Calculations on α-Ti [#194] ((11-20) plane strained biaxially by +1%) with PET-OMat-S (machine-learned potential) yield a volume per atom of 17.6 Å3/atom. Measurements on unstrained Ti (P63/mmc) find a volume of 17.66 Å³/atom (diffraction).
With PBEsol, we obtain for NaInSbH [#186] a volume per atom of 24.2 Å3/atom.
Calculations on C2Cl16Si6 [#2] (3 GPa) with HSE06+D3(BJ) yield a volume per atom of 20.9 Å3/atom.
With PBEsol, we obtain for Ta3WTi2C6 [#164] (+0.5% axial strain in the [11-20] direction) a volume per atom of 10.5 Å3/atom.
With PBEsol, we obtain for Mn2CoPt2Pd3 [#38] a volume per atom of 13.9 Å3/atom.
Calculations on TaWRhNi5 [#38] with MACE-MPA-0 (machine-learned potential) yield a volume per atom of 12.6 Å3/atom.
Calculations on MgZn3SeTe3 [#38] with PBEsol yield a volume per atom of 27.7 Å3/atom.
With PET-OMat-S (machine-learned potential), we obtain for Hf2CrSi2 [#12] a volume per atom of 16.3 Å3/atom.